First-principles data

formula, space group, case, functional, remark, result, measured
SrYCuS3, "P2_1/m, no. 11", -, HSE06, -, theoretical largest energy gap near the Fermi level 1.722 eV; theoretical energy separation between the highest filled and lowest empty states 1.722 eV, -
Na3InCl6, "R-3, no. 148", "Se(Cl) center, 1 of 18 replaced", DD-r2SCANH, doubtful, theoretical largest energy gap near the Fermi level 3.829 eV, -
tetragonal LaVO4, I41/amd, "Au substituting for V, 1 in 6", HSEsol, -, theoretical largest energy gap near the Fermi level 1.536 eV; theoretical energy separation between the highest filled and lowest empty states 1.536 eV; net magnetic moment of the simulation cell (spin only) 2 Bohr magnetons; highest spin magnetic moment among all atomic sites 0.399 Bohr magnetons, "undoped LaVO4 (monoclinic monazite, P21/c): band gap = 3.4 eV (powder, 300 K, diffuse reflectance)"
SrHfO3, "Pnma, no. 62", "substitutional vanadium on the Sr site, 1 of 8 replaced", MS-B86bl, doubtful, theoretical largest energy gap near the Fermi level 2.380 eV, "SrHfO3 (Pnma): band gap = 6.1 eV (film, spectroscopic ellipsometry)"